Simulation summary

pyroxene ZnCaGe2O6, pH: 7 by a Pourbaix diagram (r2SCAN, with tabulated energies of ions and oxides) => ΔG_pbx (pH 7, 1.23 V) 0.09 eV/atom, fraction of non-O, non-H atoms dissolved or released as gas at pH 7 and 1.23 V 100 %, Pilling–Bedworth ratio for the O-containing solids formed at pH 7 and 1.23 V 0.0
PtDyP [P-6m2, #187], (11-22) surface plane by DFT (r2SCAN) => work function φ 3.9 eV
TaAsS2 [R-3m] by DFT (r2SCAN) => calculated band gap 0.0 eV
Cu2ZrGeS4 [P3m1] by DFT (PBE) => cell volume per atom 19 Å³ per atom
Sn3Tl4Rh8Mg3 [I4/mmm, #139] by DFT (r2SCAN) => net spin moment 0.0 μ_B/atom
VTl3S4 [I-43m, #217], (110) surface plane by r2SCAN+rVV10 => electron affinity Eea calculated with a semilocal XC functional 3.52 eV, semilocal ionization energy 5.63 eV
AlB2-type ZrB2, (10-11) surface plane by DFT (PBE) => γ_surf 2.9 J/m²
Σ5(310) aluminum bicrystal with two nickel atoms at the interface by VASP (PBEsol) => boundary energy σGB -0.124 J/m², solute segregation energy ΔE_seg -0.549 eV per solute, grain boundary excess volume per unit area 0.930 Å